Sr(NO3)2 (strontium nitrate) [Pa-3]; DFT (LDA) (remark: of the electrons alone, at long wavelengths); real part of the refractive index 1.65; linear birefringence 0.000; vs measured: refractive index = 1.5878 (cubic, at 589 nm)
rock salt lithium hydride; DFT-r2SCAN (remark: of the electrons alone, at long wavelengths); real part of the refractive index 1.97; linear birefringence 0.000; vs measured: refractive index = 1.9 (prism indices at 436-589 nm extrapolated to infinite wavelength)
orthorhombic iodine; DFT-PBE (remark: it relaxed far from the starting structure; of the electrons alone, at long wavelengths); real part of the refractive index 3.14; linear birefringence 2.73; vs measured: refractive index = 3.34 (at 1800 nm)
zabuyelite (lithium carbonate) [C2/c]; PBE0 (remark: of the electrons alone, at long wavelengths); real part of the refractive index 1.51; linear birefringence 0.137; vs measured: refractive index = 1.43 (monoclinic, at 589 nm, lower of two listed values)
diopside (calcium magnesium metasilicate); HSEsol (remark: of the electrons alone, at long wavelengths); real part of the refractive index 1.68; linear birefringence 0.0332; vs measured: refractive index = 1.685 (diopside, at 589 nm, single value for birefringent mineral), size of the birefringence = 0.029 (diopside, single crystal, natural gem mineral)
tetragonal spinel lithium zinc niobate [P4_322]; HSE06+D3 (remark: of the electrons alone, at long wavelengths); real part of the refractive index 1.98; linear birefringence 0.0315
B2 cesium chloride, geometry optimized at the r²SCAN+rVV10 level; r2SCAN+rVV10 with independent particles and r2SCAN+rVV10's gap, at long wavelengths; real part of the refractive index 1.73; linear birefringence 0.000; vs measured: refractive index = 1.712 (cubic, single crystal, at 300 nm, 298 K)
Pb5(PO4)3Cl [P63/m]; BLYP (remark: of the electrons alone, at long wavelengths); real part of the refractive index 2.03; linear birefringence 0.00348; vs measured: refractive index = 2.058 (pyromorphite, at 589 nm), size of the birefringence = 0.01 (pyromorphite, at 589 nm, uniaxial negative)
Bi4O3(BO3)2 [P21/c]; RPBE (remark: it relaxed far from the starting structure; of the electrons alone, at long wavelengths); real part of the refractive index 2.20; linear birefringence 0.0583
Ba3ZnSb2O9 [P6_3/mmc], geometry optimized at the r²SCAN+rVV10 level; DFT-r2SCAN (remark: of the electrons alone, at long wavelengths); real part of the refractive index 1.99; linear birefringence 0.0307
tetragonal potassium azide [I4/mcm]; HSE06+D3 (remark: of the electrons alone, at long wavelengths); real part of the refractive index 1.58; linear birefringence 0.227; vs measured: size of the birefringence = 0.14 (at 589 nm, approximate value)
alpha-calcium fluoride, r²SCAN-relaxed geometry; r2SCAN with independent particles and HSE06's gap, at 589 nm; real part of the refractive index 1.47; linear birefringence 0.000; vs measured: refractive index = 1.44 (fluorite, mean visible light, rounded); CaF2 (Fm-3m): size of the birefringence = 0.0025 (evaporated film, from columnar microstructure, optic axis normal to film)
scheelite SrWO4 [I41/a], on the r2SCAN+D4 structure; DFT-r2SCAN (remark: of the electrons alone, at long wavelengths); real part of the refractive index 1.83; linear birefringence 0.00889; vs measured: refractive index = 1.8678 (scheelite, single crystal, at 808 nm, along c, minimum deviation prism)
cubic aluminum antimonide; BLYP (remark: of the electrons alone, at long wavelengths); real part of the refractive index 3.51; linear birefringence 0.000; vs measured: refractive index = 3.4 (zincblende, 300 K)
cubic gallium phosphide; B3LYP (remark: of the electrons alone, at long wavelengths); real part of the refractive index 3.03; linear birefringence 0.000; vs measured: refractive index = 3.31
zinc-blende InP [F-43m], on the r2SCAN+D4 structure; DFT-r2SCAN (remark: of the electrons alone, at long wavelengths); real part of the refractive index 3.10; linear birefringence 0.000; vs measured: refractive index = 3.1 (approximate)